DFT results

[r²SCAN] intermetallic Ta2RuPt (space group No. 139): cell length a = 4.068 Å, c = 7.697 Å, density = 17.16 g/cm3, average nearest-neighbour interatomic distance = 2.800 Å, shortest interatomic distance = 2.800 Å
[PBEsol] intermetallic Pd6Au5Al (space group No. 71), neutral Pd vacancy (next to 2 Al, 6 Au and 5 Pd), 24-atom host supercell (remark: doubtful: it relaxed to a cell whose proportions differ from the given one's by over 8%): density of states within about 0.4 eV of the Fermi energy = 0.481 states/eV per atom
[r²SCAN] WMo2C3 (space group P-62m): density of states within about 0.4 eV of the Fermi energy = 0.194 states/eV per atom
[mBEEF] Pt3TeSe5 (space group No. 146): density of states within about 0.2 eV of the Fermi energy = 0.182 states/eV per atom
[HSE06] intermetallic MgCoZn11 (space group No. 2), neutral Zn vacancy (next to 1 Co, 1 Mg and 12 Zn), 26-atom cell, μi = μi(pure element) (remark: doubtful: it includes the strain energy of another functional's geometry): E_f = 0.38 eV
[OFR2] intermetallic IrPt2Zn (space group No. 65): density of states within about 0.4 eV of the Fermi energy = 0.720 states/eV per atom
[SCAN+rVV10] MnMg2I4Br2 (space group No. 12): ΔHf = -1.42 eV atom⁻¹
[HSE12] barium lanthanum selenide (BaLa2Se3) (space group No. 164), (10-10) face, 15.0 Å thick film: density of states within about 0.2 eV of the Fermi energy = 0.396 states/eV per atom
[PET-OMat-S (machine-learned potential)] (100)-oriented intermetallic Au5Ag4 surface (space group No. 139), 13.0 Å thick film: surface formation energy = 0.91 J/m^2
[PBEsol] intermetallic Fe3PdNi4 (space group No. 51): density of states within about 0.4 eV of the Fermi energy = 0.833 states/eV per atom, degree of spin polarisation around EF = -48.87 %, largest on-site spin moment = 2.826 μB
[r²SCAN+SOC] orthorhombic perovskite ScYO3, La dopant on a Sc site, 12.5% La doping: calculated widest band gap in the vicinity of the Fermi level = 4.619 eV, calculated HOMO-LUMO gap = 4.619 eV; vs experiment: ScYO3 (amorphous): band gap 6.0 eV (film)
[r²SCAN] Ca5Ga2Al (space group Fmmm), Zn substituting for Ga, 1 in 8: density of states within about 0.4 eV of the Fermi energy = 0.755 states/eV per atom
[r²SCAN] BiCdS2Cl (space group No. 12): cell volume per atom = 24.3 Å^3/atom; vs experiment: BiCdS2Cl (Pnma): volume 23.76 Å³/atom (293 K, diffraction)
[r²SCAN] intermetallic Ni4ZnAl3 (space group No. 123): ΔHf = -0.57 eV atom⁻¹
[HSE06@PBE] (100)-oriented tetragonal GeO2 surface, 8.9 Å thick film: E_vac − E_CBM = 5.75 eV
[r²SCAN] ilmenite-type ZnGeO3 (space group R-3), Cd substituting for Zn, 1 in 8: substitutional energy = 1.02 eV
[PBEsol] barium iron silicide (BaFe2Si2) (space group No. 139) (remark: without LO-TO splitting): maximum zone-center phonon frequency (no LO-TO splitting) = 437 1/cm
[r²SCAN+SOC] (110)-oriented intermetallic Zr5Mo surface (space group No. 123), 7.0 Å thick film: surface formation energy = 1.62 J/m^2
[HSE06+D3(BJ)] NbMo3Se6Te2 (space group P1), Br substituting for Te (next to 1 Mo and 2 Nb), 1 in 4 (remark: doubtful: it includes the strain energy of another functional's geometry): substitutional energy = -1.27 eV
[HSE06] rubidium actinium osmium oxide (Rb2AcOsO6) (space group No. 225), Sr dopant on a Rb site, substitution level 1/8 (remark: doubtful: it includes the strain energy of another functional's geometry): substitutional energy = -2.25 eV
[PBEsol] LuSbO4 (space group No. 125): ΔHf = -2.43 eV atom⁻¹
[r²SCAN] HfTa4Nb5 (space group P4/mmm), (101) surface, 9.7 Å film: average nearest-neighbour interatomic distance = 2.753 Å, slab thickness between the outermost nuclei = 8.666 Å, shortest interatomic distance = 2.644 Å
[r²SCAN] barium hafnium sulfide (BaHfS3) (space group No. 65), Nb dopant on a Hf site, substitution level 1/6: cell length a = 6.928 Å, b lattice parameter = 14.52 Å, c = 4.930 Å, doped-site bond distance d_avg, averaged over the 6 nearest neighbours = 2.490 Å, volume change per atom = -0.907 %
[HSE06] titanium platinum germanide (Ti2Pt9Ge) (space group No. 123), neutral Ti vacancy, 24-atom host supercell: density of states within about 0.4 eV of the Fermi energy = 0.430 states/eV per atom
[HSE06] intermetallic Nb5Cr (space group No. 65), neutral H interstitial, 24-atom host supercell: density of states within about 0.4 eV of the Fermi energy = 0.923 states/eV per atom
[optB88-vdW] magnesium cadmium zinc telluride (Mg2Cd2ZnTe5) (space group No. 8), neutral Cd vacancy (site 2 of 2), 40-atom cell, μi = μi(pure element) (remark: doubtful: it includes the strain energy of another functional's geometry): E_f = 2.33 eV
[r²SCAN] francium sodium thallium fluoride (Fr2NaTlF6) (space group No. 225): ΔHf = -2.65 eV atom⁻¹
[LDA] sodium calcium bismuth hydride (NaCa3Bi2H) (space group No. 71): harmonic mean of the directional hole effective masses = 0.347 m_e
[PBEsol] calcium manganese iodide (Ca2MnI6), Te dopant on an I site in a sheet, substitution level 1/24 (remark: doubtful): ionization potential = 5.70 eV
[HISS] copper antimonide (Cu11Sb3) (space group No. 6), neutral Cu vacancy (site 2 of 11), 28-atom host supercell: density of states within about 0.4 eV of the Fermi energy = 0.193 states/eV per atom
[PET-MAD-S 1.6 (machine-learned potential)] BaAgHgGa3 (space group P63/mmc): G_VRH = 18.82 GPa, Young's modulus E in the Hill approximation = 50.29 GPa, max. Γ phonon freq. (computed cell) = 170.4 1/cm, mixing enthalpy with respect to P6/mmm BaAg2Ga3 and P6/mmm BaHg2Ga3 = 2.264 meV atom⁻¹, polycrystalline Poisson's ratio ν (Hill average) = 0.336, longitudinal sound speed in the polycrystalline material = 3.105 km/s
[r²SCAN] (11-20)-oriented intermetallic Ru5Ni2 surface (space group No. 166), 6.6 Å thick film: electron work function = 4.46 eV